| Compound | Space group | Method | Result | observed |
|---|---|---|---|---|
| C2/c FeSiO3 clinopyroxene | - | a learned potential, on slabs that it relaxed and DFT didn't | Wulff-averaged surface energy from slabs optimized by a machine learning interatomic potential without DFT relaxation 1.06 J/m2; surface area share of the dominant form in the equilibrium morphology (slabs relaxed by ML potential, not DFT) 41 %; equilibrium morphology flatness from MLFF-optimised slabs without DFT re-optimisation 1.09; elongation of the Wulff polyhedron based on surface slabs relaxed by a machine-learned force field instead of DFT 1.426; sphericity Ψ of the Wulff construction from slabs optimized with a machine-learned interatomic potential and not with DFT 0.90 | - |
| trigonal Ti10CuSn6 | P-31m | r²SCAN | ΔHf -0.37 eV atom⁻¹ | - |
| monoclinic Pd6CdZn3 | P2_1/m | r²SCAN | bulk modulus 155 GPa | - |
| tetragonal Cs3Zn2F7 | I4/mmm | r²SCAN | volume 17.2 Å^3/atom | - |
| monoclinic Sc6GeS3 (131) | C2/m | r²SCAN | electron work function 3.36 eV | - |
| rhombohedral SrTiO3 | R3c | HSE | volume 11.9 Å^3/atom | SrTiO3 (Pm-3m): volume 11.91 Å³/atom (diffraction) |
| Ni2RhS4 | Imma | r²SCAN | volume 15.5 Å^3/atom | - |
| tetragonal Ge7WTe16 | I-4 | r2SCAN+rVV10 | bulk modulus 19 GPa | - |
| trigonal Ba3CoNb2O9 | P-3m1 | r²SCAN | theoretical smallest valence-to-conduction band separation at the same k-point 1.35 eV; theoretical fundamental gap including spin–orbit effects 0.88 eV | - |
| orthorhombic Ba5In4Te4S7 (010) | Imm2 | r²SCAN | ionization potential (IP) 5.85 eV | - |
| NiPtAl2 | P4/mmm | r²SCAN | density 9.77 g/cm3; energy relative to competing phases 64 meV per atom; cohesive energy 5.21 eV atom⁻¹; electronic density of states at the Fermi level N(EF) 0.36 per eV per atom | - |
| Sr3Fe2O5 | Immm | r2SCAN+rVV10 | net magnetic moment μ 0.00 μ_B/atom | - |